DFT results

M08-HX predicts that Sr2AuO2Br (R-3m, #166) (in the Sr2AgO2Br lattice) has a computed smallest direct gap of 6.399 eV. TASK predicts that Ba4SbBiO (I4mm, #107) has a computed smallest direct gap of 1.751 eV. r2SCAN+rVV10 gives bismuth-I a volume of 35.5 Å³ per atom. As measured, it has a volume of 35.07 Å³/atom (78 K, diffraction). PET-OMat-S (machine-learned potential) predicts that Si (silicon) (C2/m, #12) has a mean lattice thermal conductivity at 300 K of 57.64 W/(m K) and a mean lattice thermal conductivity at 300 K with a single isotope of each element of 59.72 W/(m K). In experiments on Si (diamond, Fd-3m), the thermal conductivity is 1.48 W/(cm K) (300 K). PET-MAD-S 1.6 (machine-learned potential) gives NaLi2VO4 (I-42m, #121) a lowest optical phonon at the zone centre (negative if imaginary) of 134.3 cm⁻¹. DFT-PBEsol gives AgAl4 (R-3m, #166) (remark: without LO-TO splitting) a top optical phonon of 318 cm⁻¹. r2SCAN+rVV10 predicts that BaSrCd4N4 (C2/m, #12) has a volume of 17.0 Å³ per atom. HISS gives Nb3Cr (Immm) a computed band gap of 0.00 eV. DFT-r2SCAN predicts that V2TaCrNb2C6 (C2) (remark: not the ground state; doubtful) has an energy of formation of -0.50 eV per atom. DFT-r2SCAN predicts that Ta2RhCu (P4/mmm) has an energy of formation of -0.14 eV per atom. evGW0@PBEsol predicts that BaScSiF (P4/nmm) (-0.75% biaxial strain in the (100) plane) has a computed smallest direct gap of 1.820 eV. MACE-MPA-0+D3(BJ) (machine-learned potential) gives Cd2GeSiN4 (I-4, #82) a volume of 12.5 Å³ per atom. DFT-PBEsol predicts that NbRuO4 (Cmmm, #65) (remark: without LO-TO splitting) has a top optical phonon of 688 cm⁻¹. DFT-r2SCAN predicts that AlBAs2 (P-4m2) (remark: doubtful: two programs disagree under PBEsol) has a lattice thermal conductivity along the c axis at 300 K of 36.36 W/(m K). DFT (LDA) gives ordered Ga0.5Al0.5N (R-3m, #166) (at 6 GPa) a computed smallest direct gap of 2.880 eV. LAK gives Cs2KNb3O9 (P3m1, #156) (remark: doubtful: it includes the strain energy of another functional's geometry) an energy of mixing from KNbO3 and CsNbO3 in the R3m structure of 24.28 meV/atom. DFT-r2SCAN predicts that Cu2ZnPbS4 (I-42m) (remark: doubtful) has a mean lattice thermal conductivity at 300 K of 7.075 W/(m K), a lattice thermal conductivity across the c axis at 300 K of 7.666 W/(m K) and a mean lattice thermal conductivity at 300 K with a single isotope of each element of 7.132 W/(m K). DFT-r2SCAN gives TiAu2Ga (P6_3/mmc, #194) (in the TiPt2Ga lattice) a mean distance to the nearest neighbour of 2.603 Å and a mean distance from the Au site to its 11 nearest neighbours of 2.732 Å. LDA+SOC predicts that CsCl-type PdIn has a density of states within about 0.2 eV of the Fermi level of 0.339 states/eV per atom and a mean Fermi velocity of 10.16 10⁵ m/s. DFT-PBEsol predicts that TiGeN2O (Cc, #9) (remark: doubtful) has a mean electron mass of 2.09 electron masses. DFT-PBEsol predicts that Ga5P3Sb2 (R3m) (-0.8% uniaxial strain along [11-20]) has a volume of 23.2 Å³ per atom. DFT-r2SCAN gives Fe2CrCSn (P4/mmm) an energy of formation of 0.15 eV per atom. LAK predicts that VZr2S3Se3 (P3m1, #156) has a net moment of 0.11 μB per atom. DFT-PBEsol predicts that LaIn2HgSi (I4mm) has a lowest optical phonon at the zone centre (negative if imaginary) of 47.69 cm⁻¹. rSCAN gives GaIn3As3Sb (Cm) (remark: doubtful: it includes the strain energy of another functional's geometry) an energy of formation of -0.35 eV per atom. DFT-PBEsol gives Ag2AlInSeS3 (P1) an energy of formation of -0.57 eV per atom. HSE12 predicts that Ta6CN2 (P312, #149) has a volume of 13.3 Å³ per atom. SG4 gives RbLi2ScSb2 (P-3m1, #164) a hole mass (harmonic mean over directions) of 0.315 m_e, a shear modulus (Hill average) of 19.98 GPa, a Young's modulus (Hill average) of 48.71 GPa, an elastic constant C11 of 73.77 GPa and an elastic constant C12 of 18.78 GPa. DFT-PBEsol gives Co2RhNi3Cd6 (Immm, #71) a density of states within about 0.4 eV of the Fermi level of 1.035 states/eV per atom and a largest spin moment on one atom of 0.169 μB. DFT-HSE06 gives hcp Ag (P63/mmc) (+2% biaxial strain in the (11-20) plane) (remark: without LO-TO splitting) a top optical phonon of 147 cm⁻¹. DFT-PBEsol gives Pb4CdS4Se (R3m, #160) an energy of formation of -0.55 eV per atom. DFT-PBEsol gives Ag2LuGaSe4 (I-4, #82) an elastic constant C33 of 72.89 GPa, an elastic constant C44 of 11.71 GPa, a Poisson's ratio (Hill average) of 0.414, a longitudinal speed of sound in a polycrystal of 3.375 km/s, a transverse speed of sound in a polycrystal of 1.294 km/s and an elastic Debye temperature of 147.1 K.